Computed values

Crystal; Space group; Case; Method; Remark; Cell volume per atom [Å³/atom]; measured
HfTa2C3; I4/mmm, no. 139; -; DFT (r2SCAN); -; 11.5; -
2H-zinc selenide; -; -; LAK; -; 23.8; volume = 22.39 Å³/atom (diffraction)
InGaAl2P4; I-42m, no. 121; -; GFN1-xTB (tight binding); -; 22.7; -
alpha-gallium; -; +0.5% [100] uniaxial strain; DFT (r2SCAN); -; 19.2; unstrained Ga (Cmce): volume = 19.59 Å³/atom (diffraction)
lanthanum sulfide; P-3m1, no. 164; -; DFT (PBEsol); -; 25.6; La2S3 (Pnma): volume = 25.78 Å³/atom (diffraction)
rock-salt BaS; Fm-3m; -; MACE-MPA-0 (machine-learned potential); -; 33.8; volume = 32.58 Å³/atom (diffraction)
hcp hafnium; P6_3/mmc, no. 194; at 4 GPa; DFT (PBEsol); -; 20.9; Hf (P63/mmc) at ambient pressure: volume = 22.35 Å³/atom (diffraction)
VNbCN; R3m; -; DFT (PBEsol); -; 9.8; -
hcp zinc; P6_3/mmc, no. 194; +1.2% isotropic strain within the (0001) plane; DFT (PBEsol); -; 14.1; unstrained Zn (P63/mmc): volume = 15.21 Å³/atom (diffraction)
AuCu2In; P3m1, no. 156; -; PET-OMat-S (machine-learned potential); doubtful: it relaxed to a cell whose proportions differ from the given one's by over 8%; 16.9; -
SnSiO4; I-4; -1.2% uniaxial strain along [001]; DFT (PBEsol); -; 17.8; -
perovskite KMgF3; Pm-3m; +1.6% biaxial strain in the (001) plane; DFT (PBEsol); -; 13.0; unstrained KMgF3 (Pm-3m): volume = 12.67 Å³/atom (diffraction)